At the DFT-PBEsol level, Ti2SiGe (space group P21/m) (-0.5% biaxial strain in the (001) plane) shows a volume per atom of 15.0 Å³ per atom.

At the PET-MAD-S 1.6 (machine-learned potential) level, monoclinic AgAlW2O8 (space group P2/c, no. 13) shows a volume per atom of 11.5 Å³ per atom.

According to DFT (r2SCAN), monoclinic ordered HfTa0.5Nb0.5C2 (space group C2/m, no. 12) has a volume per atom of 11.8 Å³ per atom.

According to DFT-PBEsol, tetragonal ordered Cs0.5Rb0.5SnCl3 (space group P4/mmm, no. 123) has a volume per atom of 33.3 Å³ per atom.

According to DFT-PBEsol, cubic PtSi (platinum silicide) (space group P213, no. 198) has a volume per atom of 14.8 Å³ per atom. In experiments on PtSi (Pnma), the volume is 14.79 Å³/atom (diffraction).

At the DFT-PBE level, orthorhombic MgZn2O3 (space group Cmc21, no. 36) (ε_[010] = -0.8%, uniaxial) shows a volume per atom of 12.3 Å³ per atom.

At the DFT-PBE level, orthorhombic Pb2Zr2N3F3 (space group Pmmm, no. 47) (under 5 GPa) shows a volume per atom of 14.8 Å³ per atom.

At the DFT-PBE level, hexagonal ordered InGa0.5Al0.5O3 (space group P-6m2, no. 187) shows a volume per atom of 11.6 Å³ per atom.

According to MACE-MPA-0 (machine-learned potential), rhombohedral HfZrCN (space group R3m, no. 160) ((0001) biaxial strain, ε = -2.4%) has a volume per atom of 11.9 Å³ per atom.

At the PET-OMat-S (machine-learned potential) level, delta-molybdenum mononitride (space group P63mc, no. 186) (ε_[0001] = +1%, uniaxial) shows a volume per atom of 10.1 Å³ per atom. Experiment gives unstrained MoN (P63mc) a volume of 10.01 Å³/atom (diffraction).

According to PBE+U, orthorhombic Li2CrSiO5 (space group Pmn21, no. 31) has a volume per atom of 10.2 Å³ per atom.

According to PET-MAD-S 1.6 (machine-learned potential), orthorhombic GeSiCSn (space group Pmm2, no. 25) (remark: doubtful: it relaxed to a cell whose proportions differ from the given one's by over 8%) has a volume per atom of 18.1 Å³ per atom.

According to PET-OMat-S (machine-learned potential), cubic SnO (tin monoxide) (space group Fm-3m, no. 225) has a volume per atom of 16.8 Å³ per atom. When SnO (P4/nmm) is measured, the volume is 18.13 Å³/atom (296 K, diffraction).

According to DFT (r2SCAN), GdTaO4 (space group P2/c) has a volume per atom of 12.6 Å³ per atom. In the lab, it shows a volume of 12.61 Å³/atom (diffraction).

According to DFT-PBEsol, θ-alumina has a volume per atom of 9.4 Å³ per atom. In the lab, Al2O3 (C2/m) shows a volume of 9.37 Å³/atom (diffraction).

According to WC, monoclinic Ag2PbO2 (silver plumbite) (space group C2/c, no. 15) (ε_[100] = -3%, uniaxial) has a volume per atom of 17.2 Å³ per atom. Experiment gives unstrained Ag2PbO2 (C2/c) a volume of 17.34 Å³/atom (diffraction).